compound  space group  system  theory  result  measured
TaCu2KSe4  Ama2  -  r2SCAN+rVV10  modulus of rigidity 12 GPa; Young's modulus 32 GPa  -
NaBr2  R-3m  -  r²SCAN  atomic volume 31.5 Å^3/atom  -
K3Fe4S6  C2/m  -  r²SCAN  largest local moment 3.34 μ_B; saturation magnetisation μ_0M_s 0.00 T; ferromagnetic stabilization energy relative to the lowest competing magnetic order -222 meV per magnetic atom  -
β-SO3  P21/c  -  r2SCAN+rVV10  D_calc 2.48 g/cm3; E_coh 4.04 eV atom⁻¹  density = 2.42 g/cm³ (asbestos-like form); SO3 (phase not stated): cohesive energy = 1480.8 kJ/mol (298 K)
Mn7O8  Fm-3m  -  PBEsol, on the structure from r2SCAN+U  PBEsol high-frequency dielectric constant 8.83  -
red lead (Pb3O4)  P4_2/mbc  gap: HSE06, wavelength: 589, thickness: 500  r2SCAN with independent particles and HSE06's gap  polarization anisotropy of the absorption onset 0.74 eV; α(589 nm) 0.00 per μm; maximum theoretical power conversion efficiency (PCE) of a solar absorber layer 500 nm thick 17.5 %; ε_∞ (IPA) 5.12  -
Os9Ru  R3m  -  r²SCAN  calculated VBM–CBM gap 0.00 eV  -
BeCoB  Cmcm  -  r²SCAN  D_calc 5.65 g/cm3; density of states at the Fermi energy 0.26 per eV per atom  -
Zr2SrKF11  Immm  -  r²SCAN  D_calc 3.56 g/cm3; E_coh 5.57 eV atom⁻¹  -
Y7Cs3Se12  Pnnm  -  HSE06  calculated VBM–CBM gap 2.27 eV  -
dinickel silicide (Ni2Si)  C2/m  non-spin-polarized  r²SCAN  D_calc 7.55 g/cm3; E_coh 5.16 eV atom⁻¹; density of states at the Fermi energy 0.48 per eV per atom  Ni2Si (orthorhombic, Pnma): density = 7.4 g/cm³ (298 K)
Pd3CdS4  Pm-3n  -  r²SCAN  D_calc 6.37 g/cm3; energy relative to competing phases 118 meV atom⁻¹; E_coh 3.58 eV atom⁻¹; density of states at the Fermi energy 0.07 per eV per atom  -
beta-cristobalite silica  Fd-3m  -  PBE  net spin moment 0.00 μB/atom  -
Rb2NaRhF6  Fm-3m  -  DD-r2SCANH with spin-orbit coupling  bandgap difference (lowest direct − fundamental, DD-r2SCANH) 0.00 eV  -
nadorite (PbSbO2Cl)  -  -  r2SCAN+U  atomic volume 19.0 Å^3/atom  volume = 18.69 Å³/atom (diffraction)
Al3Ca3Sr2  I4cm  -  r²SCAN  largest local moment 0.12 μ_B; saturation magnetisation μ_0M_s 0.01 T; abs(P(E_F)) 0.0 %; ferromagnetic stabilization energy relative to the lowest competing magnetic order 10 meV per magnetic atom  -
hexagonal niobium diboride  -  -  r²SCAN  atomic volume 9.2 Å^3/atom  -
ZnMnSb  P2_1/m  -  r²SCAN  atomic volume 18.9 Å^3/atom  -
Hg2ZrOF6  Fd-3m  -  r²SCAN  D_calc 7.60 g/cm3; energy relative to competing phases 33 meV atom⁻¹; E_coh 4.06 eV atom⁻¹  -
Fe2KF6  Imm2  -  r2SCAN+U  atomic volume 14.2 Å^3/atom  -
PbPt4Dy  F-43m  -  r²SCAN  atomic volume 18.6 Å^3/atom  -
Pt2ScY  P6_3/mmc  -  r²SCAN  D_calc 10.71 g/cm3; energy relative to competing phases 69 meV atom⁻¹; E_coh 6.14 eV atom⁻¹; density of states at the Fermi energy 0.79 per eV per atom  -
LiSmS2  R-3m  -  r²SCAN  D_calc 4.28 g/cm3; energy relative to competing phases -11 meV atom⁻¹  -
melilite-type Be2LiNa2F7  -  -  DD-r2SCANH  calculated VBM–CBM gap 14.09 eV  -